Computed values

tetragonal ReLiO₂F₄ (P4̄2₁m), (112) surface plane by r²SCAN+rVV10 -> E_surf 0.3 J m⁻²
Mn3Zn11 (Cmmm) by DFT-r2SCAN -> compression modulus 94 GPa
Sm3Cu4Sn4 (Immm), (011) surface, slab: large by RPBE -> DFT-RPBE adsorption energy E_ads of H -0.05 eV, DFT-RPBE adsorption energy E_ads of O -0.67 eV, RPBE adsorption energy difference E_ads(H) − E_ads(O) 0.62 eV
tetragonal HfSiS (P4/nmm) by r²SCAN+rVV10 -> atomic volume 16 Å³/atom [experiment: volume = 16.52 Å³/atom (diffraction)]
monoclinic copper manganese oxide (Cu₁₁Mn₁₃O₃₂) (C2/m) by r²SCAN+U -> ρ 5.54 g/cm3, energy above the convex hull of competing phases 20 meV/atom, DOS at the Fermi level 0.02 per eV per atom
rhombohedral ordered Ba₀.₅Sr₀.₅O (R3̄m), interstitial Li by a hydrogen-like model (on r²SCAN's band mass) (remark: a hydrogen-like estimate) -> donor level below the CBM 0.01 eV, distance of the deepest charge transition level from the closer band edge 0.01 eV
rhombohedral thallium bismuth disulfide (TlBiS₂) (R3̄m) by r²SCAN+rVV10 -> atomic volume 27 Å³/atom [experiment: volume = 26.59 Å³/atom (295 K, diffraction)]
tetragonal Y₅Ag₂Bi intermetallic (I4/mcm), (102) surface plane by r²SCAN+rVV10 -> work function 3.3 eV
ilmenite magnesium metastannate by an optimally tuned hybrid with spin-orbit coupling -> calculated bandgap energy 5.6 eV [experiment: MgSnO3 (phase not stated): optical gap = 3.38 eV (film, direct allowed, spray-deposited from 1:1 Mg:Sn solution, annealed at 500 C, Tauc plot)]
V2C (Pbcn), dilute Al solute by DFT-r2SCAN -> E_sol(Al) 1.01 eV, aluminum solution energy E_sol at saturation 1.75 eV, ΔV per Al atom 1.0 Å³
HgGaSbTe (R3m), interstitial Na by the study of a defect (r²SCAN+rVV10, against HSE06's band edges) -> ΔEf of the defect at midgap under optimal growth conditions for its formation 0.72 eV, ΔEf of the interstitial (EF at mid-gap, μ of the pure element) -1.00 eV
tetragonal strontium tantalum oxide (Sr₄Ta₃O₁₀) (I4/mmm) by r²SCAN+rVV10 -> compression modulus 176 GPa